* BaTe3 in P-42_1m: PBE C33 33.87 GPa, C44 17.23 GPa, VRH Poisson's ratio 0.237, polycrystalline longitudinal sound velocity 2.757 km s⁻¹, speed of sound (shear waves, polycrystal) 1.619 km s⁻¹, Debye temperature from elastic constants 160.6 K
* β-InSe: PBEsol+D3(BJ) C33 55.63 GPa, C44 12.36 GPa, VRH Poisson's ratio 0.281
* Al8Pd4Th in I4/mmm, on the lattice of ThCu4Al8: PBEsol C33 362.7 GPa, C44 70.06 GPa, VRH Poisson's ratio 0.286, polycrystalline longitudinal sound velocity 6.293 km s⁻¹, speed of sound (shear waves, polycrystal) 3.445 km s⁻¹, Debye temperature from elastic constants 460.4 K
* Ge3C in P3m1: PBE+D3(BJ) C33 227.3 GPa, C44 51.65 GPa
* WCaBa2O6 in I4/m: PBE C33 215.5 GPa, C44 1.31 GPa, VRH Poisson's ratio 0.410
* CSi7 in P-4m2: PBEsol C33 182.9 GPa, C44 79.85 GPa, VRH Poisson's ratio 0.247, H_V (empirical estimate) 9.906 GPa, polycrystalline longitudinal sound velocity 8.839 km s⁻¹, speed of sound (shear waves, polycrystal) 5.121 km s⁻¹
* NbTa4N5 in P-6m2: r2SCAN C33 853.1 GPa, C44 245.9 GPa, VRH Poisson's ratio 0.211, polycrystalline longitudinal sound velocity 7.131 km s⁻¹, speed of sound (shear waves, polycrystal) 4.317 km s⁻¹, Debye temperature from elastic constants 642.9 K
* AlGaInAs3 in P3m1: r2SCAN C33 138.5 GPa, C44 34.58 GPa, VRH Poisson's ratio 0.257, H_V (empirical estimate) 5.853 GPa, polycrystalline longitudinal sound velocity 4.921 km s⁻¹, speed of sound (shear waves, polycrystal) 2.813 km s⁻¹
* wurtzite MgS: PBE C33 80.56 GPa, C44 18.72 GPa, VRH Poisson's ratio 0.344, polycrystalline longitudinal sound velocity 6.344 km s⁻¹, speed of sound (shear waves, polycrystal) 3.096 km s⁻¹, Debye temperature from elastic constants 363.9 K
* Mg2SeTe in R3m: r2SCAN C33 73.31 GPa, C44 13.19 GPa, VRH Poisson's ratio 0.337, polycrystalline longitudinal sound velocity 4.215 km s⁻¹, speed of sound (shear waves, polycrystal) 2.091 km s⁻¹, Debye temperature from elastic constants 225.2 K
* La2GeI2 in R-3m: LDA C33 32.40 GPa, C44 10.42 GPa, VRH Poisson's ratio 0.260
* wurtzite MgTe in P6_3mc: PBEsol C33 56.20 GPa, C44 9.84 GPa, VRH Poisson's ratio 0.362, polycrystalline longitudinal sound velocity 3.688 km s⁻¹, speed of sound (shear waves, polycrystal) 1.717 km s⁻¹, Debye temperature from elastic constants 178.8 K
* ThSbSe in P4/nmm, on the lattice of ThSbTe: r2SCAN C33 93.44 GPa, C44 27.50 GPa, VRH Poisson's ratio 0.272, polycrystalline longitudinal sound velocity 3.231 km s⁻¹, speed of sound (shear waves, polycrystal) 1.809 km s⁻¹, Debye temperature from elastic constants 192.3 K
* GaHg2AgY4 in R-3m: PBEsol C33 127.5 GPa, C44 25.66 GPa, VRH Poisson's ratio 0.326, polycrystalline longitudinal sound velocity 3.726 km s⁻¹, speed of sound (shear waves, polycrystal) 1.895 km s⁻¹, Debye temperature from elastic constants 220.2 K
* MgKAs in P4/nmm: RPBE C33 30.63 GPa, C44 13.23 GPa, VRH Poisson's ratio 0.207, polycrystalline longitudinal sound velocity 4.141 km s⁻¹, speed of sound (shear waves, polycrystal) 2.517 km s⁻¹, Debye temperature from elastic constants 270.1 K
* SrNbO2S in P4/mmm: LDA C33 243.2 GPa, C44 28.59 GPa, VRH Poisson's ratio 0.305, polycrystalline longitudinal sound velocity 6.770 km s⁻¹, speed of sound (shear waves, polycrystal) 3.587 km s⁻¹, Debye temperature from elastic constants 477.6 K
* TiWS2Se2 in P3m1: rev-vdW-DF2 C33 50.09 GPa, C44 10.76 GPa, VRH Poisson's ratio 0.259
* alpha-MoTe2, at 1 GPa: LDA C33 68.74 GPa, C44 27.45 GPa; vs measured: MoTe2 (P63/mmc) at ambient pressure: C33 = 54 GPa (Raman interlayer breathing mode frequencies), C44 = 25 GPa (Raman interlayer shear mode frequencies)
* CuKF2 in P4/mmm: optB88-vdW C33 100.5 GPa, C44 13.99 GPa, VRH Poisson's ratio 0.375
* SiSn in P63mc: r2SCAN C33 145.5 GPa, C44 33.95 GPa, VRH Poisson's ratio 0.227, H_V (empirical estimate) 6.411 GPa, polycrystalline longitudinal sound velocity 5.176 km s⁻¹, speed of sound (shear waves, polycrystal) 3.076 km s⁻¹
* Cd3S2Se in I-4m2: PBEsol C33 70.61 GPa, C44 24.49 GPa, VRH Poisson's ratio 0.370, polycrystalline longitudinal sound velocity 3.966 km s⁻¹, speed of sound (shear waves, polycrystal) 1.802 km s⁻¹, Debye temperature from elastic constants 204.4 K
* W3NbS4Se4 in P3m1: GFN1-xTB (tight binding) C33 90.79 GPa, C44 4.24 GPa
* HfCaO2S in P4/mmm, at 3 GPa: PBE C33 202.0 GPa, C44 36.85 GPa
* GaIn2P3 in P3m1: PBE C33 129.7 GPa, C44 31.50 GPa, VRH Poisson's ratio 0.265, H_V (empirical estimate) 5.340 GPa, polycrystalline longitudinal sound velocity 5.001 km s⁻¹, speed of sound (shear waves, polycrystal) 2.829 km s⁻¹
* wurtzite CdTe, started as wurtzite: PBEsol+D3(BJ) C33 73.78 GPa, C44 9.97 GPa, VRH Poisson's ratio 0.385, polycrystalline longitudinal sound velocity 3.215 km s⁻¹, speed of sound (shear waves, polycrystal) 1.391 km s⁻¹, Debye temperature from elastic constants 145.5 K; vs measured: CdTe (F-43m): longitudinal speed of sound = 3.08 km/s, Debye temperature = 160 K (calorimetric, limit T to 0 K); CdTe (zincblende, F-43m): Poisson's ratio = 0.41, transverse speed of sound = 1.7 km/s (300 K)
* ScInZn4O7 in P6_3/mmc: r2SCAN C33 241.7 GPa, C44 45.46 GPa
* anti-Ruddlesden-Popper Sr4Sb2O in I4/mmm: PBE C33 72.33 GPa, C44 23.88 GPa, VRH Poisson's ratio 0.226, polycrystalline longitudinal sound velocity 4.102 km s⁻¹, speed of sound (shear waves, polycrystal) 2.439 km s⁻¹, Debye temperature from elastic constants 255.6 K
* Na3BiO4 in I-42m: PBE C33 48.97 GPa, C44 24.24 GPa, VRH Poisson's ratio 0.340, polycrystalline longitudinal sound velocity 3.822 km s⁻¹, speed of sound (shear waves, polycrystal) 1.881 km s⁻¹, Debye temperature from elastic constants 241.6 K
* CaYSbS in P4/mmm: rev-vdW-DF2 C33 136.1 GPa, C44 30.58 GPa
* AlIn2N3 in I-4m2: PBEsol C33 202.8 GPa, C44 96.08 GPa, VRH Poisson's ratio 0.308, H_V (empirical estimate) 10.31 GPa, polycrystalline longitudinal sound velocity 6.371 km s⁻¹, speed of sound (shear waves, polycrystal) 3.355 km s⁻¹
* wurtzite SiC: PBE C33 533.3 GPa, C44 151.6 GPa, VRH Poisson's ratio 0.163, H_V (empirical estimate) 27.95 GPa, polycrystalline longitudinal sound velocity 12.04 km s⁻¹, speed of sound (shear waves, polycrystal) 7.641 km s⁻¹; vs measured: SiC (4H, P63mc): Poisson's ratio = 0.14 (single crystal, 298 K); SiC (phase not stated): Knoop hardness = 2400 kgf/mm² (polycrystal, approximate), longitudinal speed of sound = 11.94 km/s (typical polycrystalline ceramic, density 3.16 g/cm3), transverse speed of sound = 7.2 km/s (ceramic, armour-grade tile, density 3.155 g/cm3, ultrasonic)
* hexagonal NbSi2: PBE C33 441.1 GPa, C44 133.1 GPa, VRH Poisson's ratio 0.182, polycrystalline longitudinal sound velocity 8.059 km s⁻¹, speed of sound (shear waves, polycrystal) 5.024 km s⁻¹, Debye temperature from elastic constants 672.2 K; vs measured: C33 = 468 GPa (single crystal, resonant ultrasound spectroscopy), C44 = 145.3 GPa (single crystal, resonant ultrasound spectroscopy), Poisson's ratio = 0.183 (single crystal, resonant ultrasound spectroscopy), Debye temperature = 688 K (from elastic constants, resonant ultrasound)